Compound & Space group & experiment & Theory & Result \\
\hline
KTlI$_2$ & P4/mmm & - & MACE-MPA-0 (machine-learned potential) & bulk modulus 14 GPa \\
NaCl & - & volume 22.43 Å³/atom (diffraction) & PBE+SOC & volume 23 Å³/atom \\